| Compound | Symmetry | Case | Theory | Remark | Result | observed |
|---|---|---|---|---|---|---|
| ScVSi2 | Pmn21 | -2% biaxial strain in the (001) plane | PET-MAD-S 1.6 (machine-learned potential) | - | average volume per atom 14.8 Å³/atom | - |
| La2ScYO6 | P21/c, #14 | - | GGA-PBEsol | - | average nearest-neighbor distance at the 6-coordinate Y site 2.235 Å | - |
| TaNbC | P2/m, #10 | - | r²SCAN | doubtful: it includes the strain energy of another functional's geometry | total-energy difference E − E(ordered Pm) 0.831 meV atom⁻¹ | - |
| Ni4ZnO5 | Immm, #71 | - | GGA-PBE | - | maximum local spin moment 1.557 Bohr magnetons | - |
| V2Si3C5 | P3m1, #156 | - | GGA-PBEsol | - | D(E) averaged from about 0.2 eV below to about 0.2 eV above E_F 0.434 states/eV per atom | - |
| NiO | F-43m, #216 | - | LDA | - | average volume per atom 10.2 Å³/atom | NiO (Fm-3m): volume = 9.12 Å³/atom (diffraction) |
| CoGe2 | Cmce, #64 | -0.5% uniaxial strain along [010] | GGA-PBEsol | - | calculated electronic band gap 0.00 eV | unstrained CoGe2 (phase not stated): band gap = 0 eV (metallic, no gap) |
| CsAgO | I4/mmm | at 2 GPa | GGA-PBEsol | - | volumetric strain -7.005 % | - |